Simulation summary

HSE06 hybrid DFT gives Ba6 Ir1 O1 (P-31m) a theoretical band gap of 0.00 eV.

HSE06 hybrid DFT predicts that Lu (P63/mmc) (+1.5% uniaxial strain along [11-20], other dimensions held) has a theoretical band gap of 0.00 eV. In the lab, unstrained Lu (P63/mmc) shows a band gap of 0 eV (a metal, no gap).

rVV10 predicts that C24H16S2 (P21/c) (at 0.5 GPa) has a theoretical band gap of 1.64 eV.

GGA-PBEsol gives MgTiNi4 (F-43m) a theoretical band gap of 0.00 eV.

HSE06@PBE gives Ag2 Al1 Ga1 Se4 (I-4) (+1.6% biaxial strain in the (001) plane, other dimensions held) a theoretical band gap of 1.69 eV.

HISS+SOC predicts that Al3 Au3 Sc1 Zr2 (Amm2) has a theoretical band gap of 0.00 eV.

vdW-DF2 predicts that MnGe2O5 (P-1) (on the lattice of HgGe2O5) has a theoretical band gap of 0.65 eV.

r2SCAN meta-GGA predicts that O16 Se1 Sr2 Te1 V4 (C2/m) (at 3 GPa) has a theoretical band gap of 1.47 eV.

r2SCAN meta-GGA predicts that B1 ScSe (-3% biaxial strain in the (111) plane) has a theoretical band gap of 0.00 eV.

TPSS gives Al2 As3 B4 P1 Sb2 (Cm) (+3% uniaxial strain along [010], other dimensions held) a theoretical band gap of 0.36 eV.

N12-SX gives Ag1 H4 Rb3 (Imm2) a theoretical band gap of 2.92 eV.

rev-vdW-DF2 predicts that Hf1 S3 Se3 Zr2 (Cm) (+0.8% biaxial strain in the (001) plane) has a theoretical band gap of 0.59 eV.